Simulation summary

| Compound | Symmetry | System | Method | Remark | Result | measured |
|---|---|---|---|---|---|---|
| β-GaInO3 | - | - | r2SCAN, of the electrons alone | - | refractive index anisotropy (Δn) 0.062; real part of the refractive index 1.966 | - |
| Cs2Li2HfTe4 (cesium lithium hafnium telluride) | C2/m | - | DFT (r2SCAN) | without LO-TO splitting | top zone-centre optical mode 359 cm^-1 | - |
| ThNiSi (thorium nickel silicide) | I41md | - | r2SCAN+rVV10 | - | net magnetization 0.00 μB/atom | - |
| TlAsO4 (thallium(III) arsenate) | I-4 | - | hybrid DFT (HSE06) | - | calculated energy gap 3.01 eV | - |
| BaNb7O9 (barium niobium oxide) | P4/mmm | - | DFT (r2SCAN) | - | average volume per atom 12.9 Å³/atom | volume 12.86 Å³/atom (diffraction) |
| NaBF4 (sodium tetrafluoroborate) | I-42m | - | DFT (r2SCAN) | - | formation energy -3.17 eV per atom | NaBF4 (Cmcm): formation enthalpy -1844.7 kJ/mol (298 K) |
| Rb3YF6 (rubidium yttrium fluoride) | R-3 | - | DFT (r2SCAN) | - | average volume per atom 21.2 Å³/atom | Rb3YF6 (I4/mmm): volume 20.16 Å³/atom (diffraction) |
| PdTiTe2 (palladium titanium telluride) | P3m1 | - | r2SCAN+rVV10 | - | average volume per atom 25.9 Å³/atom | - |
| Li4ZnP2 (lithium zinc phosphide) | R3m | - | PBEsol, at 300 K with vibrations | - | mean atomic volume at T = 300 K from the PBEsol functional with lattice vibrations 14.25 Å³/atom | - |
| NaBiTi2O6 (sodium bismuth titanate) | P-1 | - | a learned potential, harmonic, on a structure that the potential relaxed and DFT didn't | - | lowest zone-center optical phonon frequency (MLIP, imaginary shown as negative) -111 cm^-1; MLIP highest zone-center phonon frequency without the non-analytical correction 893 cm^-1; MLIP-predicted frequency of the softest cell-doubling mode (negative for an unstable mode) -82 cm^-1; frequency of the most unstable phonon mode with a machine-learned interatomic potential (negative, or 0 if all modes are stable) -111 cm^-1; highest phonon wavenumber calculated with a machine-learning force field 894 cm^-1 | - |
| Ti3SnC (titanium tin carbide) | Pm-3m | - | DFT (PBEsol) | - | net magnetization 0.00 μB/atom | - |
| SrCaAl4Se8 (strontium calcium aluminum selenide) | P422 | - | DFT (r2SCAN) | - | calculated density 3.93 g/cm³; signed distance to the hull of all other phases (positive above) 24 meV atom⁻¹; crystal binding energy relative to isolated atoms 4.17 eV per atom | - |
| CeHN | P4/nmm | - | the Bethe-Salpeter equation (on r2SCAN's bands) | - | Eb^BSE (lowest singlet exciton) 0.114 eV; energy of the first bright exciton relative to the lowest singlet exciton 87 meV | - |
| Mg2Ti2C (magnesium titanium carbide) | R-3m | - | DFT (r2SCAN) | - | calculated density 3.11 g/cm³; signed distance to the hull of all other phases (positive above) 8 meV atom⁻¹; crystal binding energy relative to isolated atoms 4.52 eV per atom; DOS at the Fermi level 0.44 per eV per atom | - |
| BaAgO2 (barium silver oxide) | P4/mmm | - | r2SCAN, for the best-conducting or the mean polarisation | - | photon energy at which the interband ε2 reaches 1 for the best-conducting or the mean polarization 1.44 eV; first plasmon energy Ep (best-conducting or mean polarisation) 2.37 eV | - |
| Rb2Te2 | Pbam | gap: HSE06, wavelength: 500, thickness: 500 | r2SCAN+rVV10 | - | calculated Kane parameter Ep for the transition across the lowest direct bandgap 0.00 eV | - |